Simulation summary

Calculations on Y2ZrAs3 in I4/mmm with DFT-LDA (remark: doubtful: it includes the strain energy of another functional's geometry) yield an E_form of -1.4 eV atom⁻¹.
Calculations on a Ta₂WMn(110) slab in P4/mmm (slab thickness = 8.8 Å) with TASK (remark: doubtful: a missing or small moment may come from starting with too little spin, or none) yield a vacuum work function of 4.4 eV.
Calculations on Ag₉Cu in Pmmm with DFT (PBEsol) (remark: without LO-TO splitting) yield an ω_max(Γ) of 182 1/cm.
Calculations on iron disilicide in P4₂/mnm with HSE06 hybrid DFT yield a V/N of 14 A^3/atom. As measured, FeSi2 (P4/mmm) has a volume of 12.88 Å³/atom (diffraction).
With DFT (PBEsol), we obtain for an arsenic-on-selenium substitution in Cu₂InSeS₂ in Cc (substitution level 1/6) a near-Fermi-level density of states (DOS, window half-width ≈ 0.4 eV) of 0.444 states/eV per atom.
With HISS, we obtain for a silver(I) chloride(110) slab in P4₂/mnm (slab thickness = 17.5 Å) (remark: doubtful: the cells may differ in a second way, such as a distortion that only some of them made, so their differences needn't come from the stated change) a calculated minimum direct energy gap of 3.573 eV. When bulk AgCl (Fm-3m) is measured, the smallest direct gap is 5.1 eV (roughly, at an unstated temperature, from the absorption edge).
With r2SCAN meta-GGA, we obtain for Mn₃Fe₄ in R3m (remark: not the ground state) a DOS spin polarization near EF of -51.38 % and a maximum local spin moment of 3.540 μB.
With HSE06 hybrid DFT, we obtain for the (100) surface of CrRh2Co in I4/mmm (3.7 Å film) a magnetic moment of 2.0 Bohr magnetons per atom.
Calculations on an Y₃Pt₂Si₃(010) slab in Cmcm (slab thickness = 10.3 Å) with DFT (PBEsol) yield a vacuum work function of 3.2 eV.
Calculations on Fe₆GeGa in P-6m2 with SevenNet-0 (machine-learned potential) yield a V/N of 12 A^3/atom.
Calculations on a neutral Cr vacancy in CrRuFeGe in R3m (32-atom cell) with r2SCAN meta-GGA (remark: doubtful) yield a net magnetic moment of the simulation cell (spin only) of 1.926 μB and a maximum local spin moment of 2.489 μB.
With DFT (PBEsol), we obtain for Al₄HfZr₂C₆ in R-3m a minimum optical phonon frequency ω_min at the Γ point (imaginary modes negative) of 96.60 1/cm.
With r2SCAN+rVV10, we obtain for a LaNi₉In₂(100) slab in P4/mbm (slab thickness = 8.2 Å) a surface energy of 2.1 J m⁻².
Calculations on In substituting for Pb in BaPbTi2O6 in Amm2 (1 in 4) with HSE06 hybrid DFT yield a calculated largest gap near EF of 1.713 eV, a calculated E_LUMO − E_HOMO of 1.688 eV, a net magnetic moment of the simulation cell (spin only) of 1 μB and a maximum local spin moment of 0.238 μB.
Calculations on a NiGeP₃(010) slab in Cc (slab thickness = 5.3 Å) with HISS (remark: doubtful: it includes the strain energy of another functional's geometry) yield a surface energy of 0.9 J m⁻².
Calculations on a sheet of Mo2S2SeTe in C2/m (3 layers) with optB86b-vdW (remark: doubtful) yield an E_vac − E_VBM of 4.8 eV.